In the lab, S1 Sb2 Se2 (alloy, Pnma) shows a band gap of 1.25 eV (nanostructure, optical absorption). A 2D slab of S1 Sb2 Se2 (R-3m) (1 monolayer) was studied in HSEsol, where its computed minimum vertical band gap equals 1.152 eV. Within HSE06, a sheet of PdSeO3 (C2/m) (1 layer) is found to have a computed minimum vertical band gap of 1.893 eV and a hole conductivity effective mass (directional harmonic mean) of 1.168 mₑ. Within rev-vdW-DF2, a 2D slab of Al2 Mg2 S3 Te2 (P-3m1) (2 monolayers) is found to have a computed minimum vertical band gap of 2.800 eV. Within HISS, Ca2 O4 Si1 (C2/c) is found to have a computed minimum vertical band gap of 7.136 eV.